Calculated properties

Task: estimate the DFT (r2SCAN) result for hcp Ru in P63/mmc (-0.5% biaxial strain in the (0001) plane).
Answer: density of states within about 0.2 eV of the Fermi energy 0.727 states/eV per atom and avg. Fermi velocity vF 7.342 10⁵ m/s

Task: estimate the DFT (PBEsol) result for cubic AlP.
Answer: density ρ 2.345 g/cc, average distance from each atom to its closest neighbor 2.371 Å, a 5.476 Å and closest interatomic contact involving aluminum 2.371 Å
As measured, it has a density of 2.4 g/cm³ (cubic, 300 K) and a = 5.467 Å.

Task: estimate the DFT (PBE) result for Ni2CoSi6 in I4/mmm.
Answer: density of states within about 0.2 eV of the Fermi energy 0.164 states/eV per atom

Q: What does r2SCAN+rVV10 give for ZrTe2 in Cmc21?
A: The density of states within about 0.4 eV of the Fermi energy is 0.225 states/eV per atom and the ΔE (vs. Cmce phase) is -6.30 meV atom⁻¹.

Q: What does PBE+D3 give for B1 AlN (remark: without LO-TO splitting)?
A: The highest phonon wavenumber at q = 0 (without LO–TO splitting) is 474 cm^-1.
Measurements on AlN (F-43m) find a highest zone-centre phonon of 646 cm⁻¹ (film, infrared spectroscopic ellipsometry).

Q: What does MS2 give for SnTa in P-3m1 (remark: doubtful)?
A: The density of states within about 0.2 eV of the Fermi energy is 0.658 states/eV per atom.

Task: estimate the DFT (PBE) result for V2MoNbO8 in Pmmm (-0.8% (001) biaxial strain).
Answer: maximum distance from Nb to its first-shell neighbors 1.988 Å and lattice strain perpendicular to the (001) planes 0.331 %

Task: estimate the DFT (PBE) result for WCrGe2Si2 in Amm2 (+2% biaxial strain in the (001) plane).
Answer: ΔE vs. the undeformed cell 13.02 meV atom⁻¹ and average in-plane stress (σxx + σyy)/2 (tensile > 0) 7.409 GPa

Task: estimate the GLLB-SC result for Al2GaN3 in P3m1 (+1.5% (10-10) biaxial strain).
Answer: conduction-band effective mass 0.26 m_0

Task: estimate the DFT (PBEsol) result for GeSi3O8 in Immm (remark: without LO-TO splitting).
Answer: highest phonon wavenumber at q = 0 (without LO–TO splitting) 904 cm^-1

Task: estimate the DFT (PBE) result for AlIn2ScN4 in P4mm (ε = +2.4% along [110], all other strain components zero).
Answer: conduction-band effective mass 0.11 m_0

Q: What does DFT (PBE) give for IrCu in P-6m2?
A: The enthalpy of formation is 0.13 eV/atom.

Q: What does DFT (PBEsol) give for Al3GaSc2N6 in Cm?
A: The conduction-band effective mass is 0.43 m_0.

Task: estimate the DFT (r2SCAN) result for CdZn2Se3 in P3m1 (+1.5% uniaxial strain along [11-20], other dimensions held).
Answer: orientationally averaged effective hole mass (harmonic average) 0.359 m_0, ΔE vs. the undeformed cell 1.490 meV atom⁻¹ and axial stress under uniaxial loading (tensile positive) 1.277 GPa

Q: What does PET-OMat-S (machine-learned potential) give for brannerite-type MnV2O6 in C2/m?
A: The cell volume per atom is 11.8 Å³/atom.
In the lab, it shows a volume of 11.39 Å³/atom (diffraction).

Task: estimate the MACE-MPA-0 (machine-learned potential) result for GaBP2 in R3m (+1% uniaxial strain along [0001]).
Answer: cell volume per atom 15.9 Å³/atom

Task: estimate the DFT (PBE) result for Sc2In2AlN5 in R3m (-1.2% biaxial strain in the (0001) plane).
Answer: computed band gap Eg 0.90 eV

Q: What does PET-MAD-S 1.6 (machine-learned potential) give for an atomically thin sheet of Bi3SbSe6?
A: The enthalpy of formation is -0.38 eV/atom.

Q: What does SevenNet-l3i5 (machine-learned potential) give for wurtzite MgO in P63mc (remark: without LO-TO splitting)?
A: The highest phonon wavenumber at q = 0 (without LO–TO splitting) is 510 cm^-1.
In experiments on MgO (rocksalt, Fm-3m), the highest zone-centre phonon is 401 cm⁻¹ (powder, IR absorption).

Q: What does DFT (PBEsol) give for SiGe in P-6m2 (+1% uniaxial deformation along [11-20])?
A: The a is 3.905 Å, the lattice parameter c is 6.434 Å, the density ρ is 3.913 g/cc, the average distance from each atom to its closest neighbor is 2.379 Å, the minimum distance from Si to its nearest neighbors is 2.364 Å and the maximum distance from Si to its first-shell neighbors is 2.402 Å.

Q: What does PET-OMat-S (machine-learned potential) give for Zr6CN5 in P2/m?
A: The cell volume per atom is 12.3 Å³/atom.

Task: estimate the DFT (PBEsol) result for As3N5 in Imm2 (-2.4% biaxial strain in the (100) plane).
Answer: orientationally averaged effective hole mass (harmonic average) 1.304 m_0, ΔE vs. the undeformed cell 7.243 meV atom⁻¹ and average in-plane stress (σxx + σyy)/2 (tensile > 0) -4.304 GPa

Q: What does DFT (PBEsol) give for TiTaN2 in Imm2 (+3% (010) biaxial strain)?
A: The density of states within about 0.2 eV of the Fermi energy is 0.722 states/eV per atom, the avg. Fermi velocity vF is 2.343 10⁵ m/s, the ΔE vs. the undeformed cell is 39.39 meV atom⁻¹ and the average in-plane stress (σxx + σyy)/2 (tensile > 0) is 19.57 GPa.

Task: estimate the DFT (PBEsol) result for Pd6Ge2Si in P-6.
Answer: cell volume per atom 14.5 Å³/atom